## Fe-Pd-Ni compound Fe2Pd3Ni3 (Pmmm), (001) in-plane biaxial strain of -2%
PBEsol+DMFT results
maximum PM-phase persistent d-shell moment: 2.774 μB
largest unscreened (instantaneous) d-shell local moment: 2.924 μB

## CsCl-type RhIn (Pm-3m), -1.5% biaxial strain in the (001) plane
SG4 results
theoretical energy gap: 0.00 eV

## rubidium lithium chromium iodide Rb2LiCrI6 (P-3m1)
WC results
net spin moment: 0.30 μ_B/atom

## yttrium scandium antimonide Y5ScSb6 (C2/m)
DFT (r2SCAN) results
lattice parameter a: 7.545 angstrom
cell length b: 13.07 angstrom
lattice constant c: 7.550 angstrom
density: 5.774 g/cm³
mean distance to the closest neighbouring atom: 3.041 angstrom
angle between the a and c axes of the conventional cell: 109.5 degrees

## tin indium oxide SnInO4 (I-4m2)
WC results
electronic density of states near the Fermi level (within about 0.2 eV): 1.161 states/eV per atom

## CCl2F3I (Cmce), [001] axis strained by +2.4%, remaining dimensions unchanged
r²SCAN+D3(BJ)-ATM results
theoretical lowest direct bandgap: 2.456 eV

## titanium tantalum thallium carbide Ti3TaTl2C2 (P3m1), at 6 GPa
DFT (r2SCAN) results
electronic density of states near the Fermi level (within about 0.2 eV): 0.340 states/eV per atom

## brookite TiO2, uniaxial strain ∥ [100]: -0.75%
hybrid DFT (HSE06) results
theoretical lowest direct bandgap: 3.817 eV
lab value: unstrained TiO2 (brookite, Pbca): band gap = 3.1 eV

## L10 CoPt (P4/mmm), +0.5% uniaxial strain along [001]
optB88-vdW results
net spin moment: 1.09 μ_B/atom
lab value: unstrained CoPt (P4/mmm): net moment = 1.2 μB/atom

## ordered Mg0.5Zn0.5Ga2O4 (Amm2)
DFT (r2SCAN) results
formation energy: -2.10 eV/atom

## SmNiSi (I41md)
MACE-MPA-0 (machine-learned potential) results
lowest q = 0 optical phonon frequency ν_opt (minus sign if imaginary): 70.34 cm⁻¹

## HfPt2Se3Te3 (P3m1)
DFT (LDA) results
electronic density of states near the Fermi level (within about 0.2 eV): 0.282 states/eV per atom